Crystal	Space group	System	Functional	Remark	Result	observed
WMoSe3Te	P3m1	P-on-Se substitution (PSe) (site 2 of 6), 1 in 18	PBE+D3(BJ)	-	theoretical largest spacing between adjacent energy levels near the Fermi level 0.316 eV; theoretical HOMO-LUMO energy gap ΔEHL 0.000 eV	-
SnS2	I4_1/amd	-	HSE	-	theoretical largest spacing between adjacent energy levels near the Fermi level 2.014 eV; theoretical HOMO-LUMO energy gap ΔEHL 2.014 eV	SnS2 (CdI2 type, berndtite, P-3m1): band gap 2.2 eV
GeSiO4	P-42_1m	-	optB88-vdW	-	theoretical largest spacing between adjacent energy levels near the Fermi level 3.110 eV; theoretical HOMO-LUMO energy gap ΔEHL 3.110 eV	-
Cd4STe2Se	Pmm2	-	MS2	-	theoretical largest spacing between adjacent energy levels near the Fermi level 0.803 eV; theoretical HOMO-LUMO energy gap ΔEHL 0.803 eV	-
CdInAlO4	Imma	Sb-on-Cd substitution (SbCd), 1 in 4	GGA-PBEsol	-	theoretical largest spacing between adjacent energy levels near the Fermi level 0.820 eV; theoretical HOMO-LUMO energy gap ΔEHL 0.000 eV	-
BiSb3Te6	-	neutral vacancy on the Te sublattice (VTe) (site 6 of 6) in a sheet, 20-atom cell	PBE+D3	doubtful	theoretical largest spacing between adjacent energy levels near the Fermi level 0.367 eV	-
YSc2Al3N6	C2	neutral H interstitial, 36-atom cell	DFT-LDA	-	theoretical largest spacing between adjacent energy levels near the Fermi level 0.804 eV; theoretical HOMO-LUMO energy gap ΔEHL 0.000 eV	-
AlVC2	P63mc	neutral C vacancy (next to 3 Al and 1 V), 32-atom cell	revPBE	-	theoretical largest spacing between adjacent energy levels near the Fermi level 0.329 eV; theoretical HOMO-LUMO energy gap ΔEHL 0.000 eV	-
Si3CO8	C2	-	PBE0@PBE	-	theoretical largest spacing between adjacent energy levels near the Fermi level 8.659 eV; theoretical HOMO-LUMO energy gap ΔEHL 8.659 eV	-
InAlPSb	R3m	Ge-on-Sb substitution (GeSb), 1 in 7	mBJ	-	theoretical largest spacing between adjacent energy levels near the Fermi level 0.849 eV; theoretical HOMO-LUMO energy gap ΔEHL 0.000 eV	-
Sn2GeSiO8	P2	-	HSE06@PBE	-	theoretical largest spacing between adjacent energy levels near the Fermi level 4.014 eV; theoretical HOMO-LUMO energy gap ΔEHL 4.014 eV	-
CsK3Cl4	Pm-3m	neutral vacancy on the Cl sublattice (VCl) (next to 6 K), 32-atom cell	HSE06@PBE	-	theoretical largest spacing between adjacent energy levels near the Fermi level 4.460 eV; theoretical HOMO-LUMO energy gap ΔEHL 0.515 eV; total magnetic moment per cell 1 μB; maximum local spin moment 0.005 μB	-
InGaZnO4	R3m	Sn-on-Ga substitution (SnGa), 1 in 4	PBE+D3(BJ)	-	theoretical largest spacing between adjacent energy levels near the Fermi level 0.947 eV; theoretical HOMO-LUMO energy gap ΔEHL 0.000 eV	undoped InGaZnO4 (R-3m): band gap 3.27 eV (powder, optical gap)
Si6Sn3GeC2	P3	neutral Si on the C site (SiC) (site 1 of 2), 36-atom cell	RPBE	-	theoretical largest spacing between adjacent energy levels near the Fermi level 0.431 eV; theoretical HOMO-LUMO energy gap ΔEHL 0.431 eV	-
HfZrO4	Pc	-	GGA-PBE	-	theoretical largest spacing between adjacent energy levels near the Fermi level 4.061 eV; theoretical HOMO-LUMO energy gap ΔEHL 4.061 eV	-
SnGeSiN4	Pm	Ga-on-Ge substitution (GaGe) (site 1 of 2), 1 in 4	GGA-PBE	doubtful: the moment doesn't fit the electron count, so bands are partly filled on this k-mesh	theoretical largest spacing between adjacent energy levels near the Fermi level 1.336 eV; theoretical HOMO-LUMO energy gap ΔEHL 0.000 eV	-